Simulation summary

When Pt3NiSi8 [#221] (biaxially strained by +1.2% in the (110) plane) is calculated with GGA-PBEsol, the electronic density of states near the Fermi level (within about 0.4 eV) is 0.337 states/eV per atom and the mean biaxial stress (tension positive) is 1.445 GPa.
We ran vdW-DF-cx on α-plumbous oxide [#129] (under +2.25% shear between [100] and [001]) and found that its energy difference ΔE with respect to the unstrained lattice is 0.562 meV/atom and its tangential stress is 0.360 GPa.
We ran DFT-LDA on ordered Tl2S0.5Se0.5 [#12] (biaxially strained by -0.8% in the (010) plane) and found that its electronic density of states near the Fermi level (within about 0.2 eV) is 0.101 states/eV per atom.
We ran r2SCAN+D3(BJ) on C12H10CuN12 [#2] (biaxially strained by -0.75% in the (001) plane) (remark: doubtful) and found that its mh* (harmonic average over directions) is 3.667 m₀.
We ran PET-OMat-S (machine-learned potential) on CrCoPd6 [P4/mmm] (remark: not the ground state) and found that its heat of formation is -0.01 eV/atom.
When WV3Ta2 [#166] is calculated with GGA-PBEsol, the heat of formation is -0.14 eV/atom.
In experiments on unstrained GeS0.5Se0.5 (alloy, Pnma), the band gap is 1.38 eV (polarised absorption and photoreflectance). We ran HSE06@PBE on ordered GeS0.5Se0.5 [#31] (biaxially strained by +0.8% in the (010) plane) and found that its theoretical band gap is 1.61 eV.
When PdSrSb2O6 [#146] (lattice parameters set to SrPdBi2O6 values) is calculated with GGA-PBEsol, the single-crystal elastic constant C11 is 69.87 GPa, the single-crystal elastic constant C12 is 84.72 GPa, the single-crystal elastic constant C13 is 12.32 GPa, the single-crystal elastic constant C33 is 22.11 GPa and the single-crystal elastic constant C44 is 2.50 GPa.